First-principles data

Formula; Symmetry; Case; Functional; Remark; Result; measured
KNaO4Ti; Cc, No. 9; -; HSE06; -; calculated band gap 4.78 eV; -
CuK2P; Cmcm, No. 63; -; the study of doping limits (r2SCAN+rVV10, against HSE06's band edges); -; "p-type doping limit above the valence-band top -0.76 eV; n-type doping limit below the conduction-band bottom 0.13 eV"; -
Au11Cu5Pd2Pt2(115) surface; P4/mmm, No. 123; -; RPBE; -; "adsorption energy of H by RPBE -0.42 eV; adsorption energy of O by RPBE 1.34 eV; adsorption energy of H less that of O by RPBE -1.75 eV"; -
S6SbSc3; P-3, No. 147; -; DD-r2SCANH with spin-orbit coupling; -; calculated band gap 2.20 eV; -
BiZnO2Cl; P4mm; (001) surface; r2SCAN; may be polar; surface energy 0.60 J/m2; -
Ge2O6Si; Ibam, No. 72; -; r2SCAN+rVV10; -; volume 14.6 Å³/atom; -
F5GaV; C2/c, No. 15; -; r2SCAN+U; the magnetic order is undecided; "largest atomic moment 2.25 μB; magnetisation 0.41 T; lead of parallel spins over the best other order 0.0 meV per magnetic atom"; -
NiRh2O6; P42/mnm; -; r2SCAN; -; "density 6.71 g/cm³; cohesive energy 4.52 eV/atom; states at Fermi level 0.49 per eV per atom"; -
As2K2Pd; Cmcm, No. 63; H interstitial; the study of a defect (r2SCAN+rVV10, against HSE06's band edges); -; defect's formation energy in mid-gap, under the growth that favours it 1.33 eV; -
CaGe3Rh; Pm-3n, No. 223; -; PBEsol; -; volume 17.9 Å³/atom; -
Al4InRh6Sn; Amm2, No. 38; -; r2SCAN; -; formation energy -0.90 eV/atom; -
Cu3Mg3HgSbO8; R-3m; -; r2SCAN+rVV10; -; formation energy -1.75 eV/atom; -
ordered Na0.5Li0.5CdAlF6; P312, No. 149; -; r2SCAN+rVV10; -; bulk modulus 86 GPa; -
CsPt4Si4(130) surface; I4/m, No. 87; slab: large; r2SCAN; -; adsorption energy of CO by r2SCAN -1.60 eV; -
Ac2Zn2O5; Pnma; element: O, temperature: 1200, vacancies: 2; PET-MAD corrected by r2SCAN+U, by classical dynamics; from a line fitted to a curved Arrhenius plot; activation energy of O's diffusion with 2% of its sites empty, in dynamics under a potential corrected by DFT 1.07 eV; -
ordered In0.8Ga0.2As; I-4, No. 82; -; HSEsol; -; calculated band gap 0.57 eV; In0.8Ga0.2As (alloy, zinc blende, F-43m): band gap 0.56 eV (film, 77 K, photoluminescence)
AgBCuGaS4(110) surface; I-4, No. 82; -; r2SCAN+rVV10; -; surface energy 0.59 J/m2; -
MnO4W; P2/c, No. 13; -; r2SCAN; -; calculated band gap 1.88 eV; -
Au3LuO6; C2/m, No. 12; -; r2SCAN; -; calculated band gap 1.31 eV; -
Ga6Mn(011) surface; P2_1/m, No. 11; -; r2SCAN; -; work function 4.26 eV; -
AlCaTbTe4; Pnma, No. 62; -; HSE06; 4f levels left out; "calculated least direct gap 2.16 eV; calculated band gap with spin-orbit coupling 1.82 eV"; -
Al3Cu2MgPS5; P-4, No. 81; carriers: both; HSE06; -; "least vertical distance from the electrons' band to the next, near its edge, in HSE06, up to 5 eV 0.13 eV; hole mass in HSE06, in the lightest direction 1.39 mₑ; assured density-of-states mass of the holes in HSE06 4.94 mₑ; complexity factor of the holes in HSE06 4.6; assured complexity factor of the holes in HSE06 4.5; least vertical distance from the holes' band to the next, near its edge, in HSE06 0.00 eV"; -
Li2ZnS2; P42/nmc; -; r2SCAN, without spin-orbit coupling, over all directions; -; mean electron effective mass 0.29 m_e; -
CdIn2Te4; I-42m; -; DD-r2SCANH with spin-orbit coupling; -; calculated band gap 1.28 eV; CdIn2Te4 (I-4): band gap 1.27 eV (optical absorption)
Ca2InTe4Th(001) surface; I4/mmm, No. 139; -; r2SCAN+rVV10; -; surface energy 0.51 J/m2; -
N4O2Zr9(10-13) surface; P-3c1, No. 165; -; r2SCAN; -; surface energy 2.09 J/m2; -
NScTa(110) surface; P4/nmm, No. 129; slab: large; RPBE; -; adsorption energy of O by RPBE -2.88 eV; -
O6PdZn4; C2/m, No. 12; -; HSE06; -; net magnetic moment 0.00 μB/atom; -
Tm6RuTe2; P-62m; -; r2SCAN; -; "density 9.93 g/cm³; energy above competing phases -1 meV/atom; states at Fermi level 0.69 per eV per atom"; -
LaO4Pa; Fd-3m, No. 227; ion: Cu, by: interstitial, directions: 1; r2SCAN (on a learned potential's structures, which DFT didn't relax again where its forces were small, with any size correction from that potential's own relaxations); -; migration barrier for interstitial Cu along the easiest path 2.40 eV; -
beta-H2O4U; -; -; r2SCAN+rVV10; -; formation energy -2.31 eV/atom; formation enthalpy -1533.8 kJ/mol (β, orthorhombic, 298.15 K)
BaHfKO6W; F-43m, No. 216; neutral vacant O site; r2SCAN; -; change of the net moment by a vacancy 0.13 μB; -